Calculated properties

3C-silicon carbide (F-43m), (001)-plane biaxial strain: +1%; GW (G0W0 from PBE); theoretical VBM–CBM gap 2.04 eV [experimental value: unstrained SiC (β (cubic, diamond-type), F-43m): band gap = 2.2 eV]
ZnCdTe2 (P-4m2); HSE06@PBE; theoretical VBM–CBM gap 1.72 eV
AlZrC2 (R-3m), on the lattice of HfZrC2; DFT-r2SCAN; theoretical VBM–CBM gap 0.00 eV
MgHgS2 (P-4m2), -1% biaxial strain in the (001) plane; DFT-PBEsol; theoretical VBM–CBM gap 1.04 eV
ordered Sr0.5Ca0.5Ga4 (Cmmm); PBE+D4; theoretical VBM–CBM gap 0.00 eV
CuScO2 (R-3m), on the lattice of CuGaO2; HSE03; theoretical VBM–CBM gap 3.00 eV [experimental value: unstrained CuScO2 (3-layer polytype, R-3m): optical gap = 3.88 eV (powder, UV-vis absorption spectra)]
BaPb3Se4 (Pm-3m); HSE06@PBE; theoretical VBM–CBM gap 0.91 eV
SrMgO2 (P4/mmm); HSE06@PBE; theoretical VBM–CBM gap 3.52 eV
aluminum arsenide, under 8 GPa pressure; HSE06@PBE; theoretical VBM–CBM gap 1.95 eV [experimental value: AlAs (F-43m) at ambient pressure: band gap = 2.17 eV (298 K)]
BaHgO2 (R-3m); r²SCANh; theoretical VBM–CBM gap 3.71 eV
Ti3Sb (P6_3/mmc); HSE03; theoretical VBM–CBM gap 0.00 eV [experimental value: Ti3Sb (phase not stated): band gap = 0 eV (a metal, no gap)]
rock salt scandium antimonide, under 4.5 GPa pressure; DFT-r2SCAN; theoretical VBM–CBM gap 0.00 eV
SbAuPdSn (P3m1); DFT (LDA); theoretical VBM–CBM gap 0.00 eV
LiIn (Pm-3m); DFT-PBE; theoretical VBM–CBM gap 0.00 eV
NaInSe2 (R-3m); DFT-PBE; theoretical VBM–CBM gap 1.09 eV
C54-titanium disilicide, uniaxially strained by +1.5% along [010]; DFT (LDA); theoretical VBM–CBM gap 0.00 eV [experimental value: unstrained TiSi2 (face-centred orthorhombic, Fddd): band gap = 0 eV (a metal, no gap)]
SrMg2N2 (P-3m1), (0001)-plane biaxial strain: +0.8%; HSE06+D3(BJ); theoretical VBM–CBM gap 2.90 eV
B2NAs (P-4m2), uniaxially strained by -1.5% along [110]; DFT-PBEsol; theoretical VBM–CBM gap 0.00 eV
Rb2PtC2 (P-3m1), same cell size and shape as Cs2PtC2; HSE06@PBE; theoretical VBM–CBM gap 1.68 eV
rock-salt ScSe (Fm-3m); RPBE; theoretical VBM–CBM gap 0.00 eV
rock salt strontium selenide; DFT-PBEsol; theoretical VBM–CBM gap 2.02 eV [experimental value: band gap = 3.81 eV (NaCl type, single crystal, 2 K, indirect, X conduction band to Γ valence band)]
zinc selenide, (001)-plane biaxial strain: +2.25%; PBE0@PBE; theoretical VBM–CBM gap 2.92 eV [experimental value: ZnSe (F-43m): band gap = 2.7 eV (p-type)]
LiI (Pm-3m); SCAN; theoretical VBM–CBM gap 2.88 eV [experimental value: LiI (Fm-3m): band gap = 5.9 eV]
rutile tin dioxide (P4_2/mnm), under 1.5 GPa pressure; PBE+SOC; theoretical VBM–CBM gap 1.03 eV [experimental value: SnO2 (rutile, P42/mnm) at ambient pressure: band gap = 3.7 eV (0 K)]